Simulation summary

ordered Mg0.5Cd0.5Te (P3m1), uniaxial ε_[11-20] = +3%, ε_⊥ = 0 / DFT-LDA / mean distance to the nearest neighbour 2.792 Å / shortest distance from Cd to its first shell of neighbours 2.805 Å / longest distance from Cd to its first shell of neighbours 2.817 Å
HfMoN2 (P-3m1) / HSE / computed band gap 0.00 eV
HfSSe (P3m1), +2.25% shear, axes [1-100] and [0001] / GW (G0W0 from PBE) / computed band gap 1.20 eV
Ti3PtSi4 (Pm) / GGA-PBE / density of states within about 0.2 eV of the Fermi level 0.618 states/eV per atom
MgZn5O6 (R3) / GGA-PBE / computed band gap 1.36 eV
PtCuSn2 (P-3m1) / PET-OMat-S (machine-learned potential) / volume 20.1 Å³ per atom
Zn2HfPbO6 (R3) / GGA-PBE / formation energy -1.79 eV per atom
NaNbO3 (R3c) / GGA-PBE / shear modulus (Hill average) 43.38 GPa / Young's modulus (Hill average) 114.1 GPa / energy relative to the R-3 structure 9.02 meV/atom / Poisson's ratio (Hill average) 0.315 / longitudinal speed of sound in a polycrystal 6.037 km/s
Hf2Ti3TaN6 (Cm) / SevenNet-0 (machine-learned potential) / bulk modulus 290 GPa
CoPdPt (P3m1) / GGA-PBE / magnetic moment 0.87 μB per atom
ScCu2GaO4 (C2/m) / GGA-PBEsol / lowest optical phonon at the zone centre (negative if imaginary) 75.34 cm⁻¹ / mean electronic relative permittivity 6.097 / long-wavelength refractive index (mean over directions) 2.469
NaCaHfNbO6 (F-43m) / GGA-PBEsol (remark: doubtful) / hole mass (harmonic mean over directions) 1.451 m_e
alpha-Ga2O3 (R-3c), -0.5% biaxial strain in the (0001) plane / GGA-PBE / hole mass (harmonic mean over directions) 1.404 m_e / energy relative to the unstrained cell 0.782 meV/atom / mean in-plane stress, positive in tension -2.181 GPa
H2NiO2 (P-3m1), +1.5% (0001) biaxial strain / HSE / largest spin moment on one atom 1.736 μB; vs experimental value: unstrained H2NiO2 (beta, brucite type, P-3m1): ordered moment 2 μB (powder, for Ni, neutron diffraction)
L12 lanthanum tristannide (Pm-3m) / TPSS (remark: doubtful) / mean Fermi velocity 6.212 10⁵ m/s
gamma-copper monobromide (F-43m), -1% [111] uniaxial strain / GFN1-xTB (tight binding) / volume 24.4 Å³ per atom; vs experimental value: unstrained CuBr (F-43m): volume 23.03 Å³/atom (diffraction)
SrInPb (Pnma) / GGA-PBEsol / density 7.342 g/cm³ / mean distance to the nearest neighbour 3.170 Å / lattice constant a 7.869 Å / lattice constant b 4.853 Å / lattice constant c 9.705 Å / mean distance from the Pb site to its 9 nearest neighbours 3.319 Å
P2Se3 (diphosphorus triselenide) (R-3m) / PBE+D3(BJ) / elastic constant C44 25.11 GPa / Poisson's ratio (Hill average) 0.215 / longitudinal speed of sound in a polycrystal 4.322 km/s / transverse speed of sound in a polycrystal 2.603 km/s / elastic Debye temperature 315.1 K
Sc3Ga2AlN6 (Cm), -0.8% (100) biaxial strain / GGA-PBE / electron effective mass 0.33 electron masses
PtZnSeTe (P4/mmm) / r²SCAN / density of states within about 0.2 eV of the Fermi level 0.280 states/eV per atom / mean Fermi velocity 11.12 10⁵ m/s
HgZn3S4 (P3m1), -0.75% biaxial strain in the (0001) plane / GGA-PBE / lowest optical phonon at the zone centre (negative if imaginary) 29.60 cm⁻¹
In5Ga3Se5S3 (Pm), +2% (001) biaxial strain / PBE+D3(BJ) / energy relative to the unstrained cell 5.489 meV/atom / mean in-plane stress, positive in tension 1.659 GPa
SnHf2SiO8 (Immm) / PBE0@PBE / computed smallest direct gap 4.673 eV
Ge8SSe7 (Pm), +3% biaxial strain in the (001) plane / GGA-PBE / electron effective mass 0.26 electron masses